Computed values

Formula, Space group, Functional, Bulk modulus [GPa], experiment
Sc7ZrAs8, Fm-3m, DFT (r2SCAN), 97, -
ZrTe2O8, "C2/c, no. 15", DFT (r2SCAN), 155, -
NiSeS, Imma, DFT (r2SCAN), 56, -
AgMgZnAlTe4, "Pc, no. 7", r²SCAN+rVV10, 47, -
MoTc2Be, Fm-3m, DFT (r2SCAN), 256, -
MnGe2O6, "Pbcn, no. 60", DFT (r2SCAN), 255, -
TaNbAuC, "R-3m, no. 166", DFT (r2SCAN), 212, -
Cu3Si4O10(OH)2, P-1, r²SCAN+U+rVV10, 57, -
KPbBiTeO6, "P1, no. 1", DFT (r2SCAN), 51, -
La4YON4, "C2/m, no. 12", DFT (PBEsol), 138, -
Hf2SbAs, P-6m2, DFT (r2SCAN), 111, -
GeSi2C3, "Cmc2_1, no. 36", DFT (r2SCAN), 215, -
lead sulphide, "P-1, no. 2", r²SCAN+rVV10, 40, "PbS (Fm-3m): bulk modulus = 58.6 GPa (295 K, Voigt-Reuss-Hill average of measured elastic constants)"
NiZn2, P-3m1, DFT (r2SCAN), 145, -
K3Sr5Ge4Ta4O24, "R-3m, no. 166", DFT (r2SCAN), 174, -
lithium tetrathioantimonate, "Pmn2_1, no. 31", r²SCAN+rVV10, 32, -
Na6MgCd8Al8P16, "P1, no. 1", DFT (r2SCAN), 51, -
lutetium orthoaluminate, "P6_3/mmc, no. 194", DFT (r2SCAN), 200, -
Sr2AuO2Cl, "R-3m, no. 166", DFT (r2SCAN), 55, -
Ti16Ru15Ag, "Fm-3m, no. 225", DFT (r2SCAN), 222, -
ThMgCu4, "F-43m, no. 216", DFT (r2SCAN), 108, -
CsTiNb2W8Si22N44, "Pm, no. 6", DFT (r2SCAN), 73, -
Ru3Ge, "C2/m, no. 12", DFT (LDA), 299, -
RbLaSi2Te2O12, "P-3, no. 147", r²SCAN+rVV10, 96, -